{"formula": "Pt4SiGe3", "sg": "R3m", "case": "fixed Sn4SiGe3 cell", "xc": "SCAN", "remark": "doubtful: a control may not isolate what it is meant to, or may not be quite as described", "electronic density of states near the Fermi level (within about 0.2 eV) [states/eV per atom]": 0.273}
{"formula": "Sr2MoAgO6", "sg": "C2/m", "xc": "r2SCAN", "electronic density of states near the Fermi level (within about 0.2 eV) [states/eV per atom]": 0.366}
{"formula": "CaYCu2Ga4", "sg": "Amm2", "xc": "PBEsol", "electronic density of states near the Fermi level (within about 0.2 eV) [states/eV per atom]": 0.296}
{"formula": "CoPtAl2", "sg": "P21", "case": "-1.5% uniaxial strain along [100]", "xc": "r2SCAN", "electronic density of states near the Fermi level (within about 0.2 eV) [states/eV per atom]": 0.208, "spin polarization around the Fermi energy [%]": -6.85, "largest local magnetic moment (spin contribution) [μB]": 1.171}
{"formula": "U2PN2", "sg": "P-3m1", "xc": "PBEsol+SOC", "electronic density of states near the Fermi level (within about 0.2 eV) [states/eV per atom]": 1.940, "largest local magnetic moment (spin contribution) [μB]": 0.597, "magnitude of the largest atomic orbital magnetic moment [μB]": 0.999, "experimental value": "ordered moment 1.7 μB (for U, 4 K, neutron diffraction)"}
{"formula": "ErZrCo2", "sg": "Fm-3m", "case": "(110) plane strained biaxially by +3%, remaining dimensions unchanged", "xc": "HSE06", "electronic density of states near the Fermi level (within about 0.2 eV) [states/eV per atom]": 0.488, "spin polarization around the Fermi energy [%]": 20.07, "largest local magnetic moment (spin contribution) [μB]": 2.724, "strain-induced change in total energy [meV/atom]": 21.17, "half-trace of the in-plane stress tensor (compression negative) [GPa]": 5.736}
{"formula": "In2WBr6", "sg": "Fm-3m", "xc": "SCAN", "electronic density of states near the Fermi level (within about 0.2 eV) [states/eV per atom]": 1.101}
{"formula": "Cd2Sn2ZnSe5", "sg": "R3m", "case": "at 1.5 GPa", "xc": "LDA", "electronic density of states near the Fermi level (within about 0.2 eV) [states/eV per atom]": 0.102}
{"formula": "YRu3B2", "sg": "P6/mmm", "xc": "BEEF-vdW", "electronic density of states near the Fermi level (within about 0.2 eV) [states/eV per atom]": 0.653}
{"formula": "ZnSnS", "sg": "P3m1", "case": "on the lattice of HgSnS", "xc": "LDA", "electronic density of states near the Fermi level (within about 0.2 eV) [states/eV per atom]": 0.348, "mean magnitude of the group velocity on the Fermi surface [10⁵ m/s]": 6.728}
{"formula": "A15 Nb3Si", "case": "-1.2% isotropic strain within the (111) plane", "xc": "r2SCAN", "electronic density of states near the Fermi level (within about 0.2 eV) [states/eV per atom]": 1.238, "strain-induced change in total energy [meV/atom]": 4.544, "half-trace of the in-plane stress tensor (compression negative) [GPa]": -3.653}
{"formula": "TaPt3", "sg": "Pm-3m", "case": "-1% isotropic strain within the (110) plane", "xc": "optB88-vdW", "electronic density of states near the Fermi level (within about 0.2 eV) [states/eV per atom]": 1.279, "mean magnitude of the group velocity on the Fermi surface [10⁵ m/s]": 2.505}
{"formula": "Au (gold)", "case": "+0.75% isotropic strain within the (111) plane", "xc": "LDA", "electronic density of states near the Fermi level (within about 0.2 eV) [states/eV per atom]": 0.280, "mean magnitude of the group velocity on the Fermi surface [10⁵ m/s]": 13.47, "half-trace of the in-plane stress tensor (compression negative) [GPa]": 1.203}
{"formula": "Ba2PtCu", "sg": "R3m", "xc": "r²SCAN+SOC", "electronic density of states near the Fermi level (within about 0.2 eV) [states/eV per atom]": 0.844, "mean magnitude of the group velocity on the Fermi surface [10⁵ m/s]": 3.265}
{"formula": "Pd2PtC2", "sg": "C2", "case": "-4.5% isotropic strain within the (010) plane", "xc": "optB88-vdW", "electronic density of states near the Fermi level (within about 0.2 eV) [states/eV per atom]": 0.411}
{"formula": "BaMg2La", "sg": "Fm-3m", "xc": "HSE06", "electronic density of states near the Fermi level (within about 0.2 eV) [states/eV per atom]": 0.762, "mean magnitude of the group velocity on the Fermi surface [10⁵ m/s]": 4.474}
{"formula": "Ta7Co", "sg": "Im-3m", "xc": "HISS", "electronic density of states near the Fermi level (within about 0.2 eV) [states/eV per atom]": 0.760}
{"formula": "Fe2Sb3", "sg": "R-3c", "case": "(0001) plane strained biaxially by +1.5%, remaining dimensions unchanged", "xc": "HSE06", "electronic density of states near the Fermi level (within about 0.2 eV) [states/eV per atom]": 0.325, "spin polarization around the Fermi energy [%]": 8.10, "largest local magnetic moment (spin contribution) [μB]": 3.111}
{"formula": "CuCo7", "sg": "P-6m2", "xc": "r²SCAN+rVV10", "electronic density of states near the Fermi level (within about 0.2 eV) [states/eV per atom]": 0.711, "spin polarization around the Fermi energy [%]": -64.21, "largest local magnetic moment (spin contribution) [μB]": 1.887}
{"formula": "Ag3Al5", "sg": "Pmmm", "case": "fixed Ag3Sn5 cell", "xc": "HSE06", "electronic density of states near the Fermi level (within about 0.2 eV) [states/eV per atom]": 0.394}
{"formula": "Ti3Co2Au3", "sg": "P-62m", "xc": "rMS-RPBEl", "electronic density of states near the Fermi level (within about 0.2 eV) [states/eV per atom]": 0.704}
{"formula": "TiBi", "sg": "Pm-3m", "xc": "LAK", "electronic density of states near the Fermi level (within about 0.2 eV) [states/eV per atom]": 1.252, "mean magnitude of the group velocity on the Fermi surface [10⁵ m/s]": 3.773}
{"formula": "AcFeO6Br", "sg": "P312", "case": "fixed AcFeO6I cell", "xc": "PBEsol", "remark": "doubtful", "electronic density of states near the Fermi level (within about 0.2 eV) [states/eV per atom]": 0.477, "spin polarization around the Fermi energy [%]": -99.86, "largest local magnetic moment (spin contribution) [μB]": 1.625}
{"formula": "BaSnS3", "sg": "Pm-3m", "case": "at 12 GPa", "xc": "LDA", "electronic density of states near the Fermi level (within about 0.2 eV) [states/eV per atom]": 0.313, "polycrystalline shear modulus in the Voigt-Reuss-Hill approximation [GPa]": 50.30, "Young's modulus (Voigt–Reuss–Hill average) [GPa]": 132.7, "elastic stiffness c11 [GPa]": 241.4, "elastic stiffness c12 [GPa]": 62.65, "elastic stiffness c44 [GPa]": 33.55}